PtAuSn8 in C222 by PET-MAD-S 1.6 (machine-learned potential) -> mean atomic volume 24.8 Å^3/atom
KAlF4 in I-4m2 by SevenNet-l3i5+D3(BJ) (machine-learned potential) -> mean atomic volume 15.6 Å^3/atom [measured: KAlF4 (P4/mbm): volume = 13.04 Å³/atom (diffraction)]
Mg3ZnO4 in Pm-3m by MACE-MPA-0 (machine-learned potential) -> mean atomic volume 9.8 Å^3/atom
TiV3Mn4B4 in Amm2 by SevenNet-l3i5 (machine-learned potential) -> mean atomic volume 9.7 Å^3/atom
cubic RbBH4 in F-43m by PBEsol -> mean atomic volume 13.1 Å^3/atom
WMoO6 in Pmn21 by r²SCAN+rVV10 -> mean atomic volume 12.3 Å^3/atom
SbGaSe2Te in C2/m by PBE+D3(BJ) -> mean atomic volume 25.4 Å^3/atom
KCu3O2 in R-3m by PBE -> mean atomic volume 17.6 Å^3/atom